According to r2SCAN+rVV10, C16H20Cl2FeMnN6O2 (P-1) has a ratio of bulk to shear moduli (K/G) of 1.85, a longitudinal wave speed cL of 3.83 km/s, a transverse sound velocity of 2.14 km/s, an average speed of sound of 2.39 km/s, a Debye temp. of 334 K and a minimal lattice thermal conductivity (k_min) of 1.0 W m⁻¹ K⁻¹.

At the DFT-r2SCAN level, intermetallic CrMnRh4Al2 (P4/mmm) (remark: metallic, and in good metals electrons carry most of the heat) shows a ratio of bulk to shear moduli (K/G) of 2.00, a longitudinal wave speed cL of 6.20 km/s, a transverse sound velocity of 3.40 km/s, an average speed of sound of 3.79 km/s, a Debye temp. of 473 K and a minimal lattice thermal conductivity (k_min) of 1.3 W m⁻¹ K⁻¹.

According to DFT-r2SCAN, intermetallic TaNiAl (Amm2) (remark: metallic, and in good metals electrons carry most of the heat) has a ratio of bulk to shear moduli (K/G) of 1.67, a longitudinal wave speed cL of 5.70 km/s, a transverse sound velocity of 3.29 km/s, an average speed of sound of 3.65 km/s, a Debye temp. of 452 K and a minimal lattice thermal conductivity (k_min) of 1.2 W m⁻¹ K⁻¹.

According to DFT-r2SCAN, Sr6RhPt2 (P-31m) (remark: metallic, and in good metals electrons carry most of the heat) has a ratio of bulk to shear moduli (K/G) of 2.24, a longitudinal wave speed cL of 3.12 km/s, a transverse sound velocity of 1.65 km/s, an average speed of sound of 1.84 km/s, a Debye temp. of 165 K and a minimal lattice thermal conductivity (k_min) of 0.32 W m⁻¹ K⁻¹.

At the DFT-r2SCAN level, copper gold antimonide (CuAuSb) (P4/nmm) (remark: metallic, and in good metals electrons carry most of the heat) shows a ratio of bulk to shear moduli (K/G) of 4.37, a longitudinal wave speed cL of 3.44 km/s, a transverse sound velocity of 1.44 km/s, an average speed of sound of 1.63 km/s, a Debye temp. of 183 K and a minimal lattice thermal conductivity (k_min) of 0.50 W m⁻¹ K⁻¹.

At the r2SCAN+rVV10 level, C20H10O18Sm2 (P-1) shows a ratio of bulk to shear moduli (K/G) of 2.63, a longitudinal wave speed cL of 5.33 km/s, a transverse sound velocity of 2.68 km/s, an average speed of sound of 3.00 km/s, a Debye temp. of 412 K and a minimal lattice thermal conductivity (k_min) of 1.3 W m⁻¹ K⁻¹.

At the r2SCAN+rVV10 level, C2H5N4O3PZn (C2/c) shows a ratio of bulk to shear moduli (K/G) of 2.71, a longitudinal wave speed cL of 3.84 km/s, a transverse sound velocity of 1.91 km/s, an average speed of sound of 2.14 km/s, a Debye temp. of 290 K and a minimal lattice thermal conductivity (k_min) of 0.88 W m⁻¹ K⁻¹.

According to DFT-r2SCAN, intermetallic Nb5AlSn2 (I4/mcm) (remark: metallic, and in good metals electrons carry most of the heat) has a ratio of bulk to shear moduli (K/G) of 2.03, a longitudinal wave speed cL of 5.78 km/s, a transverse sound velocity of 3.15 km/s, an average speed of sound of 3.52 km/s, a Debye temp. of 396 K and a minimal lattice thermal conductivity (k_min) of 0.96 W m⁻¹ K⁻¹. Experiment gives Nb5AlSn2 (I4/mcm) a Debye temperature of 340 K (tetragonal W5Si3-type, ceramic, calorimetric, low-temperature specific heat).

At the DFT-r2SCAN level, intermetallic Zr5GaSn2 (I4/mcm) (remark: metallic, and in good metals electrons carry most of the heat) shows a ratio of bulk to shear moduli (K/G) of 1.99, a longitudinal wave speed cL of 5.09 km/s, a transverse sound velocity of 2.79 km/s, an average speed of sound of 3.11 km/s, a Debye temp. of 333 K and a minimal lattice thermal conductivity (k_min) of 0.77 W m⁻¹ K⁻¹.

According to DFT-r2SCAN, intermetallic Gd2Pt (Pnma) (remark: metallic, and in good metals electrons carry most of the heat) has a ratio of bulk to shear moduli (K/G) of 3.44, a longitudinal wave speed cL of 2.98 km/s, a transverse sound velocity of 1.37 km/s, an average speed of sound of 1.54 km/s, a Debye temp. of 155 K and a minimal lattice thermal conductivity (k_min) of 0.36 W m⁻¹ K⁻¹.

At the r2SCAN+rVV10 level, yttrium scandium antimonide (Y3ScSb4) (Cmmm) (remark: metallic, and in good metals electrons carry most of the heat) shows a ratio of bulk to shear moduli (K/G) of 1.63, a longitudinal wave speed cL of 4.57 km/s, a transverse sound velocity of 2.65 km/s, an average speed of sound of 2.94 km/s, a Debye temp. of 287 K and a minimal lattice thermal conductivity (k_min) of 0.59 W m⁻¹ K⁻¹.

At the DFT-r2SCAN level, intermetallic Ca2Cu3AuGa4 (P-4m2) (remark: metallic, and in good metals electrons carry most of the heat) shows a ratio of bulk to shear moduli (K/G) of 2.65, a longitudinal wave speed cL of 4.19 km/s, a transverse sound velocity of 2.10 km/s, an average speed of sound of 2.36 km/s, a Debye temp. of 268 K and a minimal lattice thermal conductivity (k_min) of 0.68 W m⁻¹ K⁻¹.

According to r2SCAN+rVV10, Au2AsTe (Cm) (remark: metallic, and in good metals electrons carry most of the heat) has a ratio of bulk to shear moduli (K/G) of 2.79, a longitudinal wave speed cL of 2.51 km/s, a transverse sound velocity of 1.24 km/s, an average speed of sound of 1.39 km/s, a Debye temp. of 144 K and a minimal lattice thermal conductivity (k_min) of 0.34 W m⁻¹ K⁻¹.

According to r2SCAN+U, manganese chromium oxide (MnCrO3) (P-1) has a ratio of bulk to shear moduli (K/G) of 2.13, a longitudinal wave speed cL of 7.99 km/s, a transverse sound velocity of 4.29 km/s, an average speed of sound of 4.79 km/s, a Debye temp. of 662 K and a minimal lattice thermal conductivity (k_min) of 2.0 W m⁻¹ K⁻¹.

According to r2SCAN+rVV10, ordered AgTe1.5S0.5 (Cc) has a ratio of bulk to shear moduli (K/G) of 1.52, a longitudinal wave speed cL of 2.50 km/s, a transverse sound velocity of 1.48 km/s, an average speed of sound of 1.64 km/s, a Debye temp. of 165 K and a minimal lattice thermal conductivity (k_min) of 0.35 W m⁻¹ K⁻¹.

At the DFT-r2SCAN level, V5MoFe4 (P4/mmm) (remark: metallic, and in good metals electrons carry most of the heat) shows a ratio of bulk to shear moduli (K/G) of 1.56, a longitudinal wave speed cL of 5.88 km/s, a transverse sound velocity of 3.46 km/s, an average speed of sound of 3.83 km/s, a Debye temp. of 484 K and a minimal lattice thermal conductivity (k_min) of 1.3 W m⁻¹ K⁻¹.